When triclinic ordered ZnSnBiP0.5As0.5 [P1] is calculated with DFT-r2SCAN, the volume is 28.7 Å³/atom.
Measurements on In2Ge2O7 (C2/m) find a volume of 12.54 Å³/atom (diffraction). When thortveitite-type In2Ge2O7 [C2/m] is calculated with GAM, the volume is 13.6 Å³/atom.
We ran DFT (LDA) on SnTiS2Se2 [P3m1] (at 4 GPa) and found that its volume is 19.9 Å³/atom.
When rhombohedral AgCaSI [R-3m] is calculated with rVV10, the volume is 27.8 Å³/atom.
When hexagonal NiNb2 [P6_3/mmc] is calculated with SCAN+rVV10, the volume is 15.3 Å³/atom.
When In3Al2P3As2 [Imm2] is calculated with MACE-MPA-0 (machine-learned potential), the volume is 25.2 Å³/atom.
We ran vdW-DF3-opt1 on LaCaCu2Ga2 [P-3m1] and found that its volume is 20.7 Å³/atom.
When La2Zn3NiAl2 [P3m1] is calculated with PET-OMat-S (machine-learned potential), the volume is 20.7 Å³/atom.
As measured, ZnGeN2 (Pna21) has a volume of 11.40 Å³/atom (diffraction). We ran DFT-PBEsol on tetragonal ZnGeN2 [I-42d] and found that its volume is 11.3 Å³/atom.
We ran DFT-r2SCAN on monoclinic NaSe [C2/m] and found that its volume is 24.3 Å³/atom.
When Be2Ge2PBiAs2 [C2] is calculated with DFT-r2SCAN, the volume is 20.9 Å³/atom.
When tetragonal AgTi4 [I4/mmm] is calculated with SevenNet-l3i5 (machine-learned potential), the volume is 17.4 Å³/atom.
We ran DFT-HSE06 on BaSrZn [F-43m] and found that its volume is 44.8 Å³/atom.
When orthorhombic SnCdCu2S2Te2 [Fmm2] (pressure: 2 GPa) is calculated with DFT-r2SCAN, the volume is 24.7 Å³/atom.
When Ag2Zn [Fmmm] is calculated with DFT-HSE06, the volume is 16.6 Å³/atom.
When orthorhombic VW3CN [Imm2] (ε_biax = +3% in the (010) plane) is calculated with HSE12s, the volume is 12.1 Å³/atom.
We ran DFT-r2SCAN on triclinic CdCa4 [P-1] and found that its volume is 37.1 Å³/atom.
When tetragonal ZnPtRhTa [I-4m2] is calculated with DFT-HSE06, the volume is 14.8 Å³/atom.
When Mg2Hg2SSe3 [P3m1] is calculated with vdW-DF-cx, the volume is 27.4 Å³/atom.
When cubic Ir2ZrSc [Fm-3m] is calculated with DFT-PBEsol, the volume is 16.9 Å³/atom.
When tetragonal Zn2PdTa3 [P4/mmm] is calculated with rVV10, the volume is 16.4 Å³/atom.
We ran DFT (LDA) on rhombohedral AlCdAsS [R3m] and found that its volume is 22.8 Å³/atom.
We ran DFT (LDA) on tetragonal KP3 [I4/mcm] and found that its volume is 26.8 Å³/atom.
When cubic Rh7Ti [Fm-3m] is calculated with DFT (LDA), the volume is 13.4 Å³/atom.